According to DFT (PBEsol), trigonal NiAl₂ in P3̄m1, No. 164 has a lattice constant a of 2.781 Å, a unit cell dimension c of 6.048 Å, a ρ_calc of 4.617 g/cm3 and a nearest-neighbor distance averaged over all atoms of 2.454 Å.
According to WC, rock-salt strontium monoselenide (-0.75% uniaxial strain along [001]) has a hole conductivity effective mass (directional harmonic mean) of 0.402 m₀.
At the GW (G0W0@PBE) level, Al2PSb in P3m1 (-1.5% biaxial strain in the (0001) plane) shows a theoretical minimum vertical band gap of 0.950 eV.
At the DFT (PBEsol) level, tetragonal VTaNb₂C₄ in I4̄m2, No. 119 shows a lowest optical phonon frequency at Γ (imaginary shown as negative) of 180.3 1/cm.
According to DFT (PBE), trigonal TaWSi in P3m1, No. 156 (on the lattice of TaNbSi) has a density of states within about 0.2 eV of the Fermi energy of 0.533 states/eV per atom and an average band velocity magnitude at E_F of 5.802 10⁵ m/s.
At the DFT (PBEsol) level, stishovite (SiO2) in P42/mnm (-3.6% uniaxial strain along [110], other dimensions held) shows a hole conductivity effective mass (directional harmonic mean) of 1.163 m₀, an elastic strain energy of 22.80 meV/atom and a uniaxial stress (+ tensile, − compressive) of -26.49 GPa.
At the DFT (PBE) level, rhombohedral aluminum trihydride in R3̄c, No. 167 (+1% biaxial strain in the (10-10) plane) shows a theoretical VBM–CBM gap of 1.67 eV. Measurements on unstrained AlH3 (R-3c) find an optical gap of 3.72 eV (powder, UV-vis diffuse reflectance absorption edge).
At the DFT (PBEsol) level, tetragonal TiSnS₄ in I4̄, No. 82 (remark: doubtful) shows a low-frequency dielectric constant of 12.3.
According to GW (G0W0@PBEsol), zinc-blende ZnS (at 7.5 GPa) has a theoretical VBM–CBM gap of 3.74 eV. Experimentally, ZnS (sphalerite, F-43m) at ambient pressure has a band gap of 3.6 eV.
At the DFT (PBEsol) level, alpha-elemental boron in R3̄m, No. 166 (at 10 GPa) shows a ΔV/V_0 of -4.117 %.
At the optB86b-vdW level, rhombohedral RuNi in R3̄m, No. 166 shows a density of states within about 0.2 eV of the Fermi energy of 1.321 states/eV per atom and an average band velocity magnitude at E_F of 3.712 10⁵ m/s.
According to DFT (PBEsol), GeSi3 in P-4m2 (+1.5% shear strain between [110] and [001]) has a theoretical minimum vertical band gap of 0.485 eV.